First-principles data

Compound, Space group, System, Theory, Remark, Result, observed
wurtzite GaP, "P63mc, No. 186", -, PBE, -, atomic volume 21.3 A^3/atom, GaP (F-43m): volume = 20.24 Å³/atom (diffraction)
orthorhombic Cd3NiS4, "Amm2, No. 38", -, PBEsol, doubtful: it includes the strain energy of another functional's geometry, E_f -0.44 eV/atom, -
hexagonal Zr6MnTe2, "P-62m, No. 189", +3% biaxial strain in the (10-10) plane, HSE06, -, maximum local spin moment 3.474 μ_B, -
cubic Zr3SnO8, "Pm-3m, No. 221", -, r²SCAN+D3(BJ), -, atomic volume 10.9 A^3/atom, -